Simulation summary

- Bi2O3 (C2/c): PBE mean atomic volume 17.4 A^3/atom; vs experiment: Bi2O3 (P-421c): volume 16.91 Å³/atom (diffraction)
- KBO2 (R3): PBE mean atomic volume 19.9 A^3/atom; vs experiment: KBO2 (R-3c): volume 14.37 Å³/atom (diffraction)
- ZrNbSi (I4/mmm): r2SCAN mean atomic volume 18.1 A^3/atom
- CdGeN2 (R-3m): HSEsol mean atomic volume 10.6 A^3/atom